First-principles data

According to r²SCAN, orthorhombic ordered Cd0.75Hg0.25S (Amm2, #38) ((010)-plane biaxial strain: -1.5%) has a direction-averaged hole mass mh (harmonic mean) of 0.317 m_0, a median optical excitation energy of 5.679 eV, an E(ε) − E(0) of 3.206 meV atom⁻¹ and a mean biaxial stress (tension positive) of -1.193 GPa.

At the rMS-RPBEl level, MnSiN2 (P63/mmc) (on the lattice of MnCN2) shows a magnetic moment of 0.83 Bohr magnetons per atom.

At the HSE06@PBE level, Ge2SSe (Pmn21) (-0.8% biaxial strain in the (010) plane) shows a calculated direct gap Eg,dir of 1.471 eV. In the lab, unstrained Ge2SSe (alloy, Pnma) shows a smallest direct gap of 1.38 eV (polarised absorption and photoreflectance).

At the AM05 level, tetragonal LaCoNb2O7Br (P4/mmm, #123) (+1.5% biaxial strain parallel to (001), zero out-of-plane strain) shows a magnetic moment of 0.25 Bohr magnetons per atom.